DFT results

Within Boltzmann equation in PET-MAD, on a structure that the potential relaxed and DFT didn't, Ga2SiTe (I-42d) (temperature: 300) is found to have a coherence (tunnelling) conductivity normalised to total κL at 300 K (BTE, MLIP force constants) of 0.73 %, a Γ_4ph/Γ_total of heat-carrying modes (300 K, BTE, ML potential) of 9.0 %, a MFP below which phonons contribute 50% of κ_lat at 300 K (ML potential, BTE) of 203.9 nm, a 300 K lattice thermal conductivity (LTC) along a from the Peierls–Boltzmann equation using a machine-learned potential of 14.02 W m-1 K-1, a bb component of the lattice thermal conductivity tensor at 300 K (BTE with MLIP force constants) of 14.02 W m-1 K-1 and a c-axis lattice thermal conductivity at 300 K from the Boltzmann transport equation with a machine-learned potential of 12.64 W m-1 K-1. SrGeTeO6 (P312, #149) (temperature: 300) was studied in Boltzmann equation in PET-MAD, on a structure that the potential relaxed and DFT didn't, where its coherence (tunnelling) conductivity normalised to total κL at 300 K (BTE, MLIP force constants) equals 2.00 %, its Γ_4ph/Γ_total of heat-carrying modes (300 K, BTE, ML potential) equals 4.0 %, its MFP below which phonons contribute 50% of κ_lat at 300 K (ML potential, BTE) equals 32.8 nm, its 300 K lattice thermal conductivity (LTC) along a from the Peierls–Boltzmann equation using a machine-learned potential equals 11.47 W m-1 K-1, its bb component of the lattice thermal conductivity tensor at 300 K (BTE with MLIP force constants) equals 11.47 W m-1 K-1 and its c-axis lattice thermal conductivity at 300 K from the Boltzmann transport equation with a machine-learned potential equals 5.46 W m-1 K-1. Mn5O8 (C2/m) (temperature: 300) was studied in Boltzmann equation in PET-OMat, on a structure that the potential relaxed and DFT didn't, where its coherence (tunnelling) conductivity normalised to total κL at 300 K (BTE, MLIP force constants) equals 4.00 %, its Γ_4ph/Γ_total of heat-carrying modes (300 K, BTE, ML potential) equals 5.4 %, its MFP below which phonons contribute 50% of κ_lat at 300 K (ML potential, BTE) equals 31.9 nm, its 300 K lattice thermal conductivity (LTC) along a from the Peierls–Boltzmann equation using a machine-learned potential equals 6.84 W m-1 K-1, its bb component of the lattice thermal conductivity tensor at 300 K (BTE with MLIP force constants) equals 9.85 W m-1 K-1 and its c-axis lattice thermal conductivity at 300 K from the Boltzmann transport equation with a machine-learned potential equals 9.85 W m-1 K-1. orthorhombic ZnGeN2 (Pna21) (temperature: 300) was studied in Boltzmann equation in PET-MAD, on a structure that the potential relaxed and DFT didn't, where its coherence (tunnelling) conductivity normalised to total κL at 300 K (BTE, MLIP force constants) equals 0.34 %, its Γ_4ph/Γ_total of heat-carrying modes (300 K, BTE, ML potential) equals 3.8 %, its MFP below which phonons contribute 50% of κ_lat at 300 K (ML potential, BTE) equals 460.4 nm, its 300 K lattice thermal conductivity (LTC) along a from the Peierls–Boltzmann equation using a machine-learned potential equals 67.91 W m-1 K-1, its bb component of the lattice thermal conductivity tensor at 300 K (BTE with MLIP force constants) equals 64.08 W m-1 K-1 and its c-axis lattice thermal conductivity at 300 K from the Boltzmann transport equation with a machine-learned potential equals 73.14 W m-1 K-1. defect chalcopyrite Al2ZnTe4 (temperature: 300) was studied in Boltzmann equation in PET-MAD, on a structure that the potential relaxed and DFT didn't, where its coherence (tunnelling) conductivity normalised to total κL at 300 K (BTE, MLIP force constants) equals 0.56 %, its Γ_4ph/Γ_total of heat-carrying modes (300 K, BTE, ML potential) equals 8.2 %, its MFP below which phonons contribute 50% of κ_lat at 300 K (ML potential, BTE) equals 107.5 nm, its 300 K lattice thermal conductivity (LTC) along a from the Peierls–Boltzmann equation using a machine-learned potential equals 6.42 W m-1 K-1, its bb component of the lattice thermal conductivity tensor at 300 K (BTE with MLIP force constants) equals 6.42 W m-1 K-1 and its c-axis lattice thermal conductivity at 300 K from the Boltzmann transport equation with a machine-learned potential equals 7.06 W m-1 K-1. Within Boltzmann equation in PET-MAD, on a structure that the potential relaxed and DFT didn't, MgSiN2 (Pna21, #33) (temperature: 300) is found to have a coherence (tunnelling) conductivity normalised to total κL at 300 K (BTE, MLIP force constants) of 0.69 %, a Γ_4ph/Γ_total of heat-carrying modes (300 K, BTE, ML potential) of 2.0 %, a MFP below which phonons contribute 50% of κ_lat at 300 K (ML potential, BTE) of 181.8 nm, a 300 K lattice thermal conductivity (LTC) along a from the Peierls–Boltzmann equation using a machine-learned potential of 46.35 W m-1 K-1, a bb component of the lattice thermal conductivity tensor at 300 K (BTE with MLIP force constants) of 49.80 W m-1 K-1 and a c-axis lattice thermal conductivity at 300 K from the Boltzmann transport equation with a machine-learned potential of 49.33 W m-1 K-1. V3TiLiO10 (Pm, #6) (temperature: 300, grain: 50) was studied in Boltzmann equation in PET-MAD, on a structure that the potential relaxed and DFT didn't, where its coherence (tunnelling) conductivity normalised to total κL at 300 K (BTE, MLIP force constants) equals 21.48 %, its Γ_4ph/Γ_total of heat-carrying modes (300 K, BTE, ML potential) equals 16.6 %, its MFP below which phonons contribute 50% of κ_lat at 300 K (ML potential, BTE) equals 4.9 nm, its 300 K lattice thermal conductivity (LTC) along a from the Peierls–Boltzmann equation using a machine-learned potential equals 2.05 W m-1 K-1, its bb component of the lattice thermal conductivity tensor at 300 K (BTE with MLIP force constants) equals 4.24 W m-1 K-1 and its c-axis lattice thermal conductivity at 300 K from the Boltzmann transport equation with a machine-learned potential equals 1.28 W m-1 K-1. Sc2O3 (Ia-3) (temperature: 300) was studied in Boltzmann equation in PET-MAD, on a structure that the potential relaxed and DFT didn't, where its coherence (tunnelling) conductivity normalised to total κL at 300 K (BTE, MLIP force constants) equals 9.42 %, its Γ_4ph/Γ_total of heat-carrying modes (300 K, BTE, ML potential) equals 2.6 %, its MFP below which phonons contribute 50% of κ_lat at 300 K (ML potential, BTE) equals 72.5 nm, its 300 K lattice thermal conductivity (LTC) along a from the Peierls–Boltzmann equation using a machine-learned potential equals 12.63 W m-1 K-1, its bb component of the lattice thermal conductivity tensor at 300 K (BTE with MLIP force constants) equals 12.63 W m-1 K-1 and its c-axis lattice thermal conductivity at 300 K from the Boltzmann transport equation with a machine-learned potential equals 12.63 W m-1 K-1. In the lab, it shows a thermal conductivity of 18 W/(m K) (cubic) and a thermal conductivity of 16.5 W/(m K) (bixbyite, 303 K, undoped). Within Boltzmann equation in PET-MAD, on a structure that the potential relaxed and DFT didn't, ZnCu2GeTe4 (I-42m, #121) (temperature: 300) is found to have a coherence (tunnelling) conductivity normalised to total κL at 300 K (BTE, MLIP force constants) of 0.78 %, a Γ_4ph/Γ_total of heat-carrying modes (300 K, BTE, ML potential) of 17.6 %, a MFP below which phonons contribute 50% of κ_lat at 300 K (ML potential, BTE) of 163.7 nm, a 300 K lattice thermal conductivity (LTC) along a from the Peierls–Boltzmann equation using a machine-learned potential of 11.26 W m-1 K-1, a bb component of the lattice thermal conductivity tensor at 300 K (BTE with MLIP force constants) of 11.26 W m-1 K-1 and a c-axis lattice thermal conductivity at 300 K from the Boltzmann transport equation with a machine-learned potential of 10.69 W m-1 K-1. In the lab, it shows a thermal conductivity of 3.8 W/(m K) (295 K, less the electrons' part, room-temperature lattice conductivity). Within Boltzmann equation in PET-MAD, on a structure that the potential relaxed and DFT didn't, Bi4O7 (P-1, #2) (temperature: 300, grain: 20) is found to have a coherence (tunnelling) conductivity normalised to total κL at 300 K (BTE, MLIP force constants) of 45.89 %, a Γ_4ph/Γ_total of heat-carrying modes (300 K, BTE, ML potential) of 19.0 %, a MFP below which phonons contribute 50% of κ_lat at 300 K (ML potential, BTE) of 4.0 nm, a 300 K lattice thermal conductivity (LTC) along a from the Peierls–Boltzmann equation using a machine-learned potential of 0.92 W m-1 K-1, a bb component of the lattice thermal conductivity tensor at 300 K (BTE with MLIP force constants) of 0.86 W m-1 K-1 and a c-axis lattice thermal conductivity at 300 K from the Boltzmann transport equation with a machine-learned potential of 1.33 W m-1 K-1. Within Boltzmann equation in PET-MAD, on a structure that the potential relaxed and DFT didn't, MoMg3N4 (Pmn21, #31) (temperature: 300, grain: 20) is found to have a coherence (tunnelling) conductivity normalised to total κL at 300 K (BTE, MLIP force constants) of 0.80 %, a Γ_4ph/Γ_total of heat-carrying modes (300 K, BTE, ML potential) of 3.1 %, a MFP below which phonons contribute 50% of κ_lat at 300 K (ML potential, BTE) of 145.8 nm, a 300 K lattice thermal conductivity (LTC) along a from the Peierls–Boltzmann equation using a machine-learned potential of 40.19 W m-1 K-1, a bb component of the lattice thermal conductivity tensor at 300 K (BTE with MLIP force constants) of 30.51 W m-1 K-1 and a c-axis lattice thermal conductivity at 300 K from the Boltzmann transport equation with a machine-learned potential of 39.24 W m-1 K-1. Lu2CO2N2 (P-3m1, #164) (temperature: 300) was studied in Boltzmann equation in PET-MAD, on a structure that the potential relaxed and DFT didn't, where its coherence (tunnelling) conductivity normalised to total κL at 300 K (BTE, MLIP force constants) equals 3.35 %, its Γ_4ph/Γ_total of heat-carrying modes (300 K, BTE, ML potential) equals 13.4 %, its MFP below which phonons contribute 50% of κ_lat at 300 K (ML potential, BTE) equals 23.2 nm, its 300 K lattice thermal conductivity (LTC) along a from the Peierls–Boltzmann equation using a machine-learned potential equals 7.71 W m-1 K-1, its bb component of the lattice thermal conductivity tensor at 300 K (BTE with MLIP force constants) equals 7.71 W m-1 K-1 and its c-axis lattice thermal conductivity at 300 K from the Boltzmann transport equation with a machine-learned potential equals 4.75 W m-1 K-1. ZnHg2Te3 (Cc, #9) (temperature: 300) was studied in Boltzmann equation in PET-MAD, on a structure that the potential relaxed and DFT didn't, where its coherence (tunnelling) conductivity normalised to total κL at 300 K (BTE, MLIP force constants) equals 8.08 %, its Γ_4ph/Γ_total of heat-carrying modes (300 K, BTE, ML potential) equals 29.1 %, its MFP below which phonons contribute 50% of κ_lat at 300 K (ML potential, BTE) equals 86.6 nm, its 300 K lattice thermal conductivity (LTC) along a from the Peierls–Boltzmann equation using a machine-learned potential equals 1.16 W m-1 K-1, its bb component of the lattice thermal conductivity tensor at 300 K (BTE with MLIP force constants) equals 0.81 W m-1 K-1 and its c-axis lattice thermal conductivity at 300 K from the Boltzmann transport equation with a machine-learned potential equals 1.25 W m-1 K-1. Within Boltzmann equation in PET-MAD, on a structure that the potential relaxed and DFT didn't, Sr2Na2Si5O13 (P-1, #2) (temperature: 300) is found to have a coherence (tunnelling) conductivity normalised to total κL at 300 K (BTE, MLIP force constants) of 47.00 %, a Γ_4ph/Γ_total of heat-carrying modes (300 K, BTE, ML potential) of 17.0 %, a MFP below which phonons contribute 50% of κ_lat at 300 K (ML potential, BTE) of 2.6 nm, a 300 K lattice thermal conductivity (LTC) along a from the Peierls–Boltzmann equation using a machine-learned potential of 1.99 W m-1 K-1, a bb component of the lattice thermal conductivity tensor at 300 K (BTE with MLIP force constants) of 0.93 W m-1 K-1 and a c-axis lattice thermal conductivity at 300 K from the Boltzmann transport equation with a machine-learned potential of 1.29 W m-1 K-1. In2TeS4 (I4/m, #87) (temperature: 300) was studied in Boltzmann equation in PET-MAD, on a structure that the potential relaxed and DFT didn't, where its coherence (tunnelling) conductivity normalised to total κL at 300 K (BTE, MLIP force constants) equals 2.85 %, its Γ_4ph/Γ_total of heat-carrying modes (300 K, BTE, ML potential) equals 9.6 %, its MFP below which phonons contribute 50% of κ_lat at 300 K (ML potential, BTE) equals 33.6 nm, its 300 K lattice thermal conductivity (LTC) along a from the Peierls–Boltzmann equation using a machine-learned potential equals 3.85 W m-1 K-1, its bb component of the lattice thermal conductivity tensor at 300 K (BTE with MLIP force constants) equals 3.85 W m-1 K-1 and its c-axis lattice thermal conductivity at 300 K from the Boltzmann transport equation with a machine-learned potential equals 4.46 W m-1 K-1. Within Boltzmann equation in PET-MAD, on a structure that the potential relaxed and DFT didn't, Ga2ZnSe4 (I-4, #82) (temperature: 300) is found to have a coherence (tunnelling) conductivity normalised to total κL at 300 K (BTE, MLIP force constants) of 0.69 %, a Γ_4ph/Γ_total of heat-carrying modes (300 K, BTE, ML potential) of 6.9 %, a MFP below which phonons contribute 50% of κ_lat at 300 K (ML potential, BTE) of 108.3 nm, a 300 K lattice thermal conductivity (LTC) along a from the Peierls–Boltzmann equation using a machine-learned potential of 7.70 W m-1 K-1, a bb component of the lattice thermal conductivity tensor at 300 K (BTE with MLIP force constants) of 7.70 W m-1 K-1 and a c-axis lattice thermal conductivity at 300 K from the Boltzmann transport equation with a machine-learned potential of 10.00 W m-1 K-1. Within Boltzmann equation in PET-MAD, on a structure that the potential relaxed and DFT didn't, HfSi2O6 (C2/c, #15) (temperature: 300, grain: 20) is found to have a coherence (tunnelling) conductivity normalised to total κL at 300 K (BTE, MLIP force constants) of 3.54 %, a Γ_4ph/Γ_total of heat-carrying modes (300 K, BTE, ML potential) of 13.2 %, a MFP below which phonons contribute 50% of κ_lat at 300 K (ML potential, BTE) of 34.8 nm, a 300 K lattice thermal conductivity (LTC) along a from the Peierls–Boltzmann equation using a machine-learned potential of 6.69 W m-1 K-1, a bb component of the lattice thermal conductivity tensor at 300 K (BTE with MLIP force constants) of 7.31 W m-1 K-1 and a c-axis lattice thermal conductivity at 300 K from the Boltzmann transport equation with a machine-learned potential of 12.00 W m-1 K-1. Within Boltzmann equation in PET-MAD, on a structure that the potential relaxed and DFT didn't, LiYCl4 (I41/a) (temperature: 300) is found to have a coherence (tunnelling) conductivity normalised to total κL at 300 K (BTE, MLIP force constants) of 21.00 %, a Γ_4ph/Γ_total of heat-carrying modes (300 K, BTE, ML potential) of 8.0 %, a MFP below which phonons contribute 50% of κ_lat at 300 K (ML potential, BTE) of 11.8 nm, a 300 K lattice thermal conductivity (LTC) along a from the Peierls–Boltzmann equation using a machine-learned potential of 1.46 W m-1 K-1, a bb component of the lattice thermal conductivity tensor at 300 K (BTE with MLIP force constants) of 1.46 W m-1 K-1 and a c-axis lattice thermal conductivity at 300 K from the Boltzmann transport equation with a machine-learned potential of 1.45 W m-1 K-1. Within Boltzmann equation in PET-OMat, on a structure that the potential relaxed and DFT didn't, Rh2MgGe2O8 (Imm2, #44) (temperature: 300, grain: 20) is found to have a coherence (tunnelling) conductivity normalised to total κL at 300 K (BTE, MLIP force constants) of 1.09 %, a Γ_4ph/Γ_total of heat-carrying modes (300 K, BTE, ML potential) of 2.3 %, a MFP below which phonons contribute 50% of κ_lat at 300 K (ML potential, BTE) of 149.7 nm, a 300 K lattice thermal conductivity (LTC) along a from the Peierls–Boltzmann equation using a machine-learned potential of 24.56 W m-1 K-1, a bb component of the lattice thermal conductivity tensor at 300 K (BTE with MLIP force constants) of 20.93 W m-1 K-1 and a c-axis lattice thermal conductivity at 300 K from the Boltzmann transport equation with a machine-learned potential of 23.40 W m-1 K-1. Cu2HgSnSeS3 (Cm) (temperature: 300) was studied in Boltzmann equation in PET-MAD, on a structure that the potential relaxed and DFT didn't, where its coherence (tunnelling) conductivity normalised to total κL at 300 K (BTE, MLIP force constants) equals 5.77 %, its Γ_4ph/Γ_total of heat-carrying modes (300 K, BTE, ML potential) equals 24.8 %, its MFP below which phonons contribute 50% of κ_lat at 300 K (ML potential, BTE) equals 46.5 nm, its 300 K lattice thermal conductivity (LTC) along a from the Peierls–Boltzmann equation using a machine-learned potential equals 1.76 W m-1 K-1, its bb component of the lattice thermal conductivity tensor at 300 K (BTE with MLIP force constants) equals 1.76 W m-1 K-1 and its c-axis lattice thermal conductivity at 300 K from the Boltzmann transport equation with a machine-learned potential equals 1.48 W m-1 K-1. Cd2SiO5 (Imm2, #44) (temperature: 300) was studied in Boltzmann equation in PET-MAD, on a structure that the potential relaxed and DFT didn't, where its coherence (tunnelling) conductivity normalised to total κL at 300 K (BTE, MLIP force constants) equals 16.26 %, its Γ_4ph/Γ_total of heat-carrying modes (300 K, BTE, ML potential) equals 24.4 %, its MFP below which phonons contribute 50% of κ_lat at 300 K (ML potential, BTE) equals 30.8 nm, its 300 K lattice thermal conductivity (LTC) along a from the Peierls–Boltzmann equation using a machine-learned potential equals 1.63 W m-1 K-1, its bb component of the lattice thermal conductivity tensor at 300 K (BTE with MLIP force constants) equals 1.00 W m-1 K-1 and its c-axis lattice thermal conductivity at 300 K from the Boltzmann transport equation with a machine-learned potential equals 1.56 W m-1 K-1. ScGaO3 (C2/m) (temperature: 300) was studied in Boltzmann equation in PET-MAD, on a structure that the potential relaxed and DFT didn't, where its coherence (tunnelling) conductivity normalised to total κL at 300 K (BTE, MLIP force constants) equals 1.59 %, its Γ_4ph/Γ_total of heat-carrying modes (300 K, BTE, ML potential) equals 4.3 %, its MFP below which phonons contribute 50% of κ_lat at 300 K (ML potential, BTE) equals 51.3 nm, its 300 K lattice thermal conductivity (LTC) along a from the Peierls–Boltzmann equation using a machine-learned potential equals 13.36 W m-1 K-1, its bb component of the lattice thermal conductivity tensor at 300 K (BTE with MLIP force constants) equals 28.75 W m-1 K-1 and its c-axis lattice thermal conductivity at 300 K from the Boltzmann transport equation with a machine-learned potential equals 16.33 W m-1 K-1. Within Boltzmann equation in PET-MAD, on a structure that the potential relaxed and DFT didn't, alpha-Rh2O3 (temperature: 300) is found to have a coherence (tunnelling) conductivity normalised to total κL at 300 K (BTE, MLIP force constants) of 0.35 %, a Γ_4ph/Γ_total of heat-carrying modes (300 K, BTE, ML potential) of 1.9 %, a MFP below which phonons contribute 50% of κ_lat at 300 K (ML potential, BTE) of 173.0 nm, a 300 K lattice thermal conductivity (LTC) along a from the Peierls–Boltzmann equation using a machine-learned potential of 63.53 W m-1 K-1, a bb component of the lattice thermal conductivity tensor at 300 K (BTE with MLIP force constants) of 63.53 W m-1 K-1 and a c-axis lattice thermal conductivity at 300 K from the Boltzmann transport equation with a machine-learned potential of 59.76 W m-1 K-1. Within Boltzmann equation in PET-MAD, on a structure that the potential relaxed and DFT didn't, cadmoindite (In2CdS4) (temperature: 300) is found to have a coherence (tunnelling) conductivity normalised to total κL at 300 K (BTE, MLIP force constants) of 7.67 %, a Γ_4ph/Γ_total of heat-carrying modes (300 K, BTE, ML potential) of 7.2 %, a MFP below which phonons contribute 50% of κ_lat at 300 K (ML potential, BTE) of 100.5 nm, a 300 K lattice thermal conductivity (LTC) along a from the Peierls–Boltzmann equation using a machine-learned potential of 4.65 W m-1 K-1, a bb component of the lattice thermal conductivity tensor at 300 K (BTE with MLIP force constants) of 4.65 W m-1 K-1 and a c-axis lattice thermal conductivity at 300 K from the Boltzmann transport equation with a machine-learned potential of 4.65 W m-1 K-1.